First-principles data

crystal & space group & system & functional & remark & calculated band-gap energy [eV] & experimental value \\
\hline
SnGe2Te3 & Immm & - & DFT (LDA) & doubtful: the gap is so narrow that the bands may be crossed or inverted & 0.14 & - \\
Li2ZnSnSe4 & I-4 & - & hybrid DFT (HSE06) & - & 2.43 & Li2ZnSnSe4 (monoclinic, Pc): band gap = 2.0 eV \\
CaCuS2 & P4/mmm & - & DFT-PBE & - & 0.00 & - \\
CrFeB2 & I41md & +2% uniaxial strain along [110] & revPBE & - & 0.00 & - \\
SnSi3Ge4 & P3m1 & -0.5% biaxial strain in the (11-20) plane & GFN1-xTB (tight binding) & - & 0.00 & - \\
ZrSnTe4 & - & sheet & DFT-PBEsol & - & 0.00 & - \\
CdMnSeTe & Cm & - & hybrid DFT (HSE06) & - & 1.59 & - \\
lanthanum niobate & P-4m2 & - & hybrid DFT (HSE06) & - & 2.80 & LaNbO4 (C2/c): optical gap = 4.35 eV (from a fit that allows for excitons, at an unstated temperature, by diffuse reflectance, on a powder) \\
BaZnOSe & Pm & +3% biaxial strain in the (001) plane, other dimensions held & HSE03 & - & 1.86 & - \\
ordered Ga0.25Al0.75N & P-43m & - & DFT (LDA) & - & 3.34 & Ga0.25Al0.75N (alloy, wurtzite, P63mc): band gap = 5.25 eV (film, 300 K, deep-UV photoluminescence) \\
ordered Ni2Ge0.5Sn0.5 & P-6m2 & at 7.5 GPa & LAK & - & 0.00 & - \\
YSc2InN4 & I-4m2 & +0.75% biaxial strain in the (001) plane & HSEsol & - & 1.76 & - \\